Task: estimate the vdW-DF-C09 result for Mn3CdTe4 [P-3m1] (AFM, alternating (10-10) planes).
Answer: density of states within about 0.4 eV of the Fermi energy 0.329 states/eV per atom and maximum local spin moment 4.265 μ_B

Task: estimate the GFN1-xTB (tight binding) result for bcc Ti.
Answer: volume 17.8 A^3/atom
Experimentally, it has a volume of 17.68 Å³/atom (298 K, diffraction).

Task: estimate the r²SCAN result for VTaN2 [P-6m2] ((0001) plane strained biaxially by -1%).
Answer: lattice constant a 2.829 Å, c lattice constant 5.542 Å, ρ 11.23 g/cm^3, average nearest-neighbor distance 2.117 Å, minimum distance from V to its nearest neighbors 2.090 Å and largest V–ligand distance in the first coordination shell 2.090 Å

Q: What does GGA-PBEsol give for CaCl2 [Fm-3m] (+1% biaxial strain in the (001) plane)?
A: The energy difference ΔE with respect to the unstrained lattice is 1.558 meV/atom and the average in-plane stress (σ_xx + σ_yy)/2 (tensile > 0) is 1.032 GPa.

Task: estimate the EAM (force field) result for TaW [Cmmm] (-3% uniaxial strain along [100]).
Answer: energy difference ΔE with respect to the unstrained lattice 11.14 meV/atom and σ (uniaxial, tension positive) -7.037 GPa

Q: What does GGA-PBE give for ZrSi3C2Ge2 [P3m1] (remark: doubtful: it includes the strain energy of another functional's geometry)?
A: The ΔH_f is 0.15 eV per atom.

Task: estimate the MACE-MPA-0 (machine-learned potential) result for CrPbSTe [R3m] (remark: not the ground state; doubtful: it relaxed to a cell whose proportions differ from the given one's by over 8%).
Answer: volume 24.0 A^3/atom

Q: What does GGA-PBE give for TaAlBiKO6 [P4mm] (remark: doubtful)?
A: The directional harmonic mean hole mass ⟨1/m_h*⟩⁻¹ is 1.488 m_0.

Q: What does optB88-vdW give for WMoTe4 [P-6m2]?
A: The frequency of the lowest Γ-point optical mode (negative values denote imaginary frequencies) is 19.06 1/cm.

Task: estimate the PBE0@PBE result for CdBaAsF [P4/nmm] (under uniaxial strain of +3% in the [001] direction, other dimensions fixed).
Answer: calculated smallest valence-to-conduction band gap at the same k-point 2.453 eV

Q: What does GGA-PBE give for Na3Nd3CoP4 [P63mc]?
A: The volume is 22.6 A^3/atom.

Q: What does LDA give for Ga5Pb3 [C222]?
A: The volume is 22.3 A^3/atom.

Q: What does PBE+D3(BJ) give for GaIn5Te2Se4 [P3m1] (ε_[11-20] = +1.5%, uniaxial)?
A: The volume is 30.5 A^3/atom.

Task: estimate the optB88-vdW result for A15 Ta3Ge [Pm-3n] (remark: doubtful: it includes the strain energy of another functional's geometry).
Answer: ΔH_f -0.08 eV per atom

Task: estimate the PET-OMAD-S (machine-learned potential) result for Cu2BaPAs [P4mm].
Answer: frequency of the lowest Γ-point optical mode (negative values denote imaginary frequencies) 28.48 1/cm

Q: What does LDA give for Al3In3Lu2 [Pmm2] (lattice parameters set to Lu2In3Ga3 values)?
A: The calculated band gap is 0.00 eV.

Q: What does GGA-PBEsol give for Pb2SSe [P2/m]?
A: The G_Hill is 31.40 GPa, the Young's modulus (Voigt–Reuss–Hill average) is 79.54 GPa, the Poisson's ratio (Voigt–Reuss–Hill average) is 0.266, the longitudinal sound velocity v_l (polycrystalline) is 3.496 km s⁻¹, the transverse sound velocity v_t of the polycrystalline aggregate is 1.972 km s⁻¹ and the Debye temperature from elastic constants is 217.7 K.

Q: What does GGA-PBEsol give for SnGeSi14 [P-42m]?
A: The elastic constant C33 is 144.6 GPa, the elastic constant C44 is 67.70 GPa, the Poisson's ratio (Voigt–Reuss–Hill average) is 0.234, the Vickers hardness (empirical model) is 8.531 GPa, the longitudinal sound velocity v_l (polycrystalline) is 7.494 km s⁻¹ and the transverse sound velocity v_t of the polycrystalline aggregate is 4.416 km s⁻¹.

Task: estimate the PBE+D3 result for RbK5S6 [Amm2] (biaxially strained by -4.5% in the (100) plane, cell otherwise fixed).
Answer: energy difference ΔE with respect to the unstrained lattice 23.68 meV/atom and average in-plane stress (σ_xx + σ_yy)/2 (tensile > 0) -2.977 GPa

Task: estimate the GGA-PBE result for CdMgNa2 [P63/mmc] (ε_[1-100] = +1.5%, uniaxial) (remark: without LO-TO splitting).
Answer: highest-frequency Γ mode without LO–TO splitting 195 1/cm

Q: What does PW91 give for Ru6LaLuSi4 [P6/mmm] (4.5 GPa)?
A: The calculated band gap is 0.00 eV.

Q: What does LDA give for galena (PbS) [Fm-3m]?
A: The bulk modulus B_0 is 64 GPa.
In the lab, it shows a bulk modulus of 52.9 GPa.

Q: What does GGA-PBEsol give for Al2GaBP4 [P3m1]?
A: The ΔH_f is -0.29 eV per atom.

Q: What does LDA give for MgGeO3 [I4/mcm] (5 GPa)?
A: The calculated smallest valence-to-conduction band gap at the same k-point is 2.277 eV.
Experimentally, MgGeO3 (Pbca) at ambient pressure has an optical gap of 5.68 eV (polycrystal, 295 K, diffuse reflectance).

Q: What does SevenNet-0 (machine-learned potential) give for NbY3O7 [Cmmm]?
A: The ΔH_f is -3.27 eV per atom.

Q: What does HSE06@PBE give for willemite-II Si3N4 [I-43d] (at 15 GPa)?
A: The calculated smallest valence-to-conduction band gap at the same k-point is 5.933 eV.
Experiment gives Si3N4 (cubic spinel, Fd-3m) at ambient pressure a band gap of 4.8 eV (powder, soft X-ray absorption and emission spectroscopy).

Q: What does r²SCAN+rVV10 give for ThPt2 [Fd-3m]?
A: The ΔH_f is -1.06 eV per atom.

Task: estimate the GGA-PBEsol result for delafossite LuAgO2 [R-3m] (+1% uniaxial strain along [11-20]).
Answer: frequency of the lowest Γ-point optical mode (negative values denote imaginary frequencies) 77.95 1/cm, mean electronic dielectric constant ε_∞ 5.357 and static refractive index n(0) averaged over directions 2.314

Q: What does SevenNet-l3i5 (machine-learned potential) give for TiFe2SrO6 [R32]?
A: The frequency of the lowest Γ-point optical mode (negative values denote imaginary frequencies) is -287.1 1/cm.

Q: What does GGA-PBEsol give for Cd2SeTe [R3m]?
A: The ΔE relative to P3m1 is -1.17 meV/atom.

Q: What does PBE+D3(BJ) give for vacancy-ordered double perovskite SnRb2Cl6 [Fm-3m] (remark: doubtful)?
A: The directional harmonic mean hole mass ⟨1/m_h*⟩⁻¹ is 1.498 m_0.

Q: What does revPBE give for a sheet of GeS (biaxially strained in plane by +2.4%)?
A: The directional harmonic mean hole mass ⟨1/m_h*⟩⁻¹ is 0.754 m_0, the energy difference ΔE with respect to the unstrained lattice is 4.411 meV/atom and the mean normal membrane stress (tension positive) is 0.710 N/m.